Computed values

* LaTaO4 (space group I-4m2), +1% uniaxial strain along [110]: optB88-vdW volume 17 Å³/atom; vs observed: unstrained LaTaO4 (Cmc21): volume 13.72 Å³/atom (diffraction)
* Cr$_{3}$RuCN$_{3}$ (space group P3m1, trigonal): PBEsol volume 8 Å³/atom
* MnFeNi$_{2}$ (space group I$\bar{4}$m2, tetragonal), ε_[100] = +1.5%, uniaxial: PBEsol (remark: not the ground state; doubtful: the cells may be in different spin or electronic states, so their differences needn't come from the stated change) volume 11 Å³/atom
* BAlN$_{2}$ (space group P$\bar{4}$m2, tetragonal): AM05 volume 8 Å³/atom
* 4H-zinc(II) sulfide (space group P6$_{3}$mc, hexagonal), (0001)-plane biaxial strain: +0.8%: LDA volume 19 Å³/atom; vs observed: unstrained ZnS (4-layer polytype, P63mc): volume 19.81 Å³/atom (diffraction)
* SnGe3 (space group R3m), +2% uniaxial strain along [0001]: PBE volume 28 Å³/atom
* Si7C3 (space group R3m): GFN1-xTB (tight binding) (remark: doubtful: it relaxed to a cell whose proportions differ from the given one's by over 8%) volume 15 Å³/atom
* NaMnH$_{3}$ (space group Pm$\bar{3}$m, cubic), (111)-plane biaxial strain: +1.5%: PBEsol (remark: not the ground state) volume 10 Å³/atom